La5YO9 in P3m1, neutral La vacancy (site 4 of 5), 45-atom cell by PBE -> average outward displacement of the defect's nearest neighbors 0.386 angstrom, largest displacement magnitude among host-lattice atoms 1.300 angstrom
Hf3ZrSe8 in P2/m, sheet, 1 layer by PBE+D3(BJ) -> ionization energy 5.48 eV
ReSTe in R3m, #160, 2D sheet, 3-layer-thick film by LDA -> calculated energy gap 0.00 eV
Ba2ZrSnO6 in Fm-3m by optB88-vdW -> calculated energy gap 3.79 eV [measured: BaZr0.5Sn0.5O3 (alloy, Pm-3m): band gap = 4.2 eV (UV-vis diffuse reflectance at room temperature)]
Pt2Mo-type VNi2, (110) face, 10.3 Å thick layer by LDA -> surface energy σ 3.03 J/m2
TaNb3, (110)-oriented film, thickness ≈ 12 Å, Au substituted for the outermost Nb by PBEsol -> vacuum work function 4.73 eV
CoNiCu2Al6 in P3m1, #156, point defect Vac_{Al}^0 (next to 6 Al, 4 Cu and 1 Ni), 30 atoms/cell by r2SCAN -> N(E) within ~0.4 eV of E_F 0.309 states/eV per atom
Heusler LuCu2In, (110) face, 7.0 Å thick layer by PET-MAD-S 1.6 (machine-learned potential) -> surface energy σ 1.41 J/m2
Al2AsP in P3m1, #156, (11-20) face, 9.9 Å thick layer by PBE -> ionization energy 5.56 eV
HfZrS2Se2 in Cm, #8, 2D sheet, 1-layer slab by PET-OMAD-S+D3(BJ) (machine-learned potential) -> ΔH_f -1.34 eV/atom
Cd3HgTe4 in P-43m, #215 by SevenNet-l3i5+D3(BJ) (machine-learned potential) -> ΔH_f -0.30 eV/atom
marcasite-type ruthenium diantimonide, point defect Sb_{i}^0, 24-site supercell, μ_Sb at the Sb-rich limit by revTPSS (remark: doubtful: it includes the strain energy of another functional's geometry) -> energy of formation 3.59 eV
ZrGe2SiO8 in C2/m, #12, point defect Bi_{Zr}, 1 out of 4 by r2SCAN -> substitution energy 8.96 eV
fluorite-type SrCl2 in Fm-3m, (110) surface, 12.2 Å film by HSE06@PBE -> EA 1.32 eV
BeZnSTe in Cm, #8, (010) face, 5.8 Å thick layer by HSE06@PBE -> calculated energy gap 2.46 eV
Fe4Ni in C2/m, #12 by EAM (force field) -> lowest zone-centre optic mode frequency (negative when imaginary) 127.5 1/cm
SiSn in P3m1, #156, point defect P_{Sn} (next to 4 Sn), 1 out of 12 by PBE -> substitution energy -0.16 eV
Sn3GeO8 in Immm, neutral Ge-on-Sn antisite (site 2 of 2), 24-atom cell, from the pure elements by PBEsol -> energy of formation 0.46 eV
In9AlGa2N12 in P31m by GFN1-xTB (tight binding) -> incompressibility 81 GPa
AlSb in F-43m, (110) surface, 11.0 Å film by LDA -> EA 4.49 eV [measured: electron affinity = 3.65 eV (single crystal, (110) face, photoelectric threshold minus gap)]
PtNiSi2 in Pmn2_1, #31, (100) face, 3.5 Å thick layer by rVV10 -> vacuum work function 4.65 eV
tetradymite-type Bi2Se2Te by MACE-MPA-0+D3(BJ) (machine-learned potential) -> atomic volume 30.2 Å^3/atom [measured: volume = 29.43 Å³/atom (diffraction)]
In2GaNAs2 in P3m1, #156, point defect In_{Ga}^0, 24 atoms/cell by PBE -> average outward displacement of the defect's nearest neighbors 0.148 angstrom, largest displacement magnitude among host-lattice atoms 0.148 angstrom
NbWSi4 in C2/m, #12, point defect Vac_{Si}^0 (next to 2 Nb, 5 Si and 3 W), relative to the pure elements, supercell of 36 atoms by PBE -> energy of formation 2.97 eV
SrPbTi2O6 in Pmm2, #25 by r2SCAN0 -> calculated width of the largest electronic gap close to E_F 4.394 eV, calculated energy gap between occupied and unoccupied states 4.394 eV [measured: Pb0.5Sr0.5TiO3 (alloy): optical gap = 3.55 eV (film)]
AlInGa4As6 in C222, #21 by PBE+D3(BJ) -> atomic volume 23.9 Å^3/atom
C40 NbSi2 in P6422, (0001) surface, 17.5 Å film by r2SCAN (remark: doubtful: it includes the strain energy of another functional's geometry) -> surface energy σ 2.37 J/m2
CuPt-ordered Ga2PAs in R3m, (11-20) surface, 3.9 Å film by PBEsol -> EA 3.76 eV
Pd2As in P31m by r2SCAN -> a 6.683 angstrom, lattice parameter c 3.644 angstrom
CsScMoWO8 in P3m1, #156 by r2SCAN -> modulus of rigidity (Hill average) 19.42 GPa, E_Hill 47.84 GPa, max. Γ phonon freq. (computed cell) 1013 1/cm, mixing energy relative to CsScMo2O8 and CsScW2O8 in the P-3m1 structure 0.039 meV per atom, ν_VRH 0.232, isotropic aggregate V_P 3.699 km/s
LiAgI2O6 in P3, #143 by r2SCAN -> calculated energy gap 2.41 eV
SnGeSi4O12 in C2, #5 by rigid-ion Morse (force field) -> modulus of rigidity (Hill average) 23.53 GPa, E_Hill 55.95 GPa, max. Γ phonon freq. (computed cell) 1039 1/cm, mixing energy relative to SnSi2O6 and GeSi2O6 in the C2 structure 6.655 meV per atom, ν_VRH 0.189, isotropic aggregate V_P 4.376 km/s